Computed values

In the lab, RbNiF3 (P63/mmc) shows a net moment of 0.151 μB/atom (at 4.2 K, from the saturation magnetisation, on a single crystal). cubic rubidium nickel fluoride was studied in PBE+U, where its magnetic moment equals 0.0 μB/atom.
Within PBE+U, Co3RhO6 [Pc] is found to have a magnetic moment of 0.6 μB/atom.
NiAs-type manganese(II) oxide was studied in GGA-PBE, where its magnetic moment equals 0.0 μB/atom.
Within HSEsol, Mn2Ba2OSe2F2 [I4/mmm] (ferromagnetic) is found to have a magnetic moment of 1.1 μB/atom.
Within PBE0, NiCoF4 [Cmmm] is found to have a magnetic moment of 0.2 μB/atom.
Within AM05, VTiO4 [I-4m2] is found to have a magnetic moment of 0.2 μB/atom.
NiCo2Fe3 [P4/mmm] was studied in SCAN, where its magnetic moment equals 2.2 μB/atom.
Experimentally, PtFe3 (Pm-3m) has a saturation moment per atom of 2.2 μB (Cu3Au (L1_2) type, ordered, extrapolated to 0 K, magnetization). Within r²SCAN, L12 PtFe3 [Pm-3m] is found to have a magnetic moment of 2.3 μB/atom.
Co2SnO5 [C2/c] was studied in PBE+U, where its magnetic moment equals 0.0 μB/atom.
yttrium orthoferrite [R3c] was studied in PBEsol+U, where its magnetic moment equals 0.0 μB/atom.
lithium hexafluoromanganate(IV) [P42/mnm] (-0.8% (001) biaxial strain) was studied in GGA-PBEsol, where its magnetic moment equals 0.3 μB/atom.
A sheet of nickel chloride (in-plane εxx = εyy = +2.4%) was studied in GGA-PBE, where its magnetic moment equals 0.7 μB/atom.
FeMn [Pm-3m] (+1.5% uniaxial strain parallel to [111]) was studied in WC, where its magnetic moment equals 1.5 μB/atom.
Fe2SnAgF9 [C2/c] was studied in r²SCAN, where its magnetic moment equals 0.0 μB/atom.
BiMn2SrO6 [I4mm] (-2.4% uniaxial strain parallel to [100]) was studied in r²SCAN, where its magnetic moment equals 0.7 μB/atom.
Within r²SCAN, Cu4PtCo2 [R3m] (-3.6% (0001) biaxial strain) is found to have a magnetic moment of 0.5 μB/atom.
Measurements on Co (P63/mmc) find a saturation moment per atom of 1.7 μB (0 K). Within GGA-PBEsol, hcp Co [P63/mmc] is found to have a magnetic moment of 1.5 μB/atom.
Within LDA, PdCoPt [P3m1] is found to have a magnetic moment of 0.9 μB/atom.
SnCo6GeC2 [P4/mmm] was studied in GGA-PBEsol, where its magnetic moment equals 0.2 μB/atom.
Within GGA-PBEsol, ZnMnS2 [Cm] ((001) in-plane biaxial strain of +1.5%, no out-of-plane cell relaxation) is found to have a magnetic moment of 0.0 μB/atom.
HfTi2BaO6 [R32] was studied in GGA-PBEsol, where its magnetic moment equals 0.1 μB/atom.
Measurements on LaFeO3 (orthorhombic perovskite, Pnma) find a saturation moment per atom of 0.0088 μB (single crystal, in a saturating field, weak ferromagnetic moment of canted antiferromagnet). cubic perovskite lanthanum ferrite was studied in HSE, where its magnetic moment equals 1.0 μB/atom.
Within GGA-PBEsol, TiHf2NbO8 [Cmmm] (+1.6% biaxial strain in the (001) plane) is found to have a magnetic moment of 0.1 μB/atom.
Within rev-vdW-DF2, Ru3HgC [Pm-3m] (-1% uniaxial strain along [110]) (remark: doubtful) is found to have a magnetic moment of 0.0 μB/atom.
In experiments on Ni (Fm-3m), the saturation moment per atom is 0.606 μB (extrapolated to 0 K). Within WC, gamma-nickel (antiferromagnetic order between adjacent (001) planes) is found to have a magnetic moment of 0.0 μB/atom.
Within r²SCAN, Ni2PtCo2Fe5 [P4mm] is found to have a magnetic moment of 2.1 μB/atom.
CuNi4Co2Fe [Pmm2] was studied in vdW-DF2, where its magnetic moment equals 1.0 μB/atom.
NiCoMn2Sb2 [R3m] (+1.6% (11-20) biaxial strain) was studied in PW91, where its magnetic moment equals 1.2 μB/atom.
Mn6AgNi [P4/mmm] was studied in GGA-PBEsol (remark: doubtful), where its magnetic moment equals 0.4 μB/atom.
Within GGA-PBEsol, PbMnO3 [R3m] (fixed MnSnO3 cell) is found to have a magnetic moment of 0.6 μB/atom.
CrBiLiO4 [P4322] was studied in r²SCAN, where its magnetic moment equals 0.3 μB/atom.
Hf3CrN4 [Pm-3m] was studied in GGA-PBE, where its magnetic moment equals 0.4 μB/atom.